{"formula": "Na2ZnSiO4", "sg": "Pc", "case": "-2.4% biaxial strain in the (001) plane", "xc": "r2SCAN", "lattice constant a [Å]": 5.104, "lattice constant b [Å]": 5.316, "lattice constant c [Å]": 8.826, "density [g/cm³]": 3.458, "mean distance to the nearest neighbour [Å]": 1.831, "shortest distance from Si to its first shell of neighbours [Å]": 1.634, "observed": "Na2ZnSiO4 (Pc): a = 5.24 Å (diffraction, on the paper's own axes); unstrained Na2ZnSiO4 (Pc): density 3.4 g/cm³ (single crystal)"}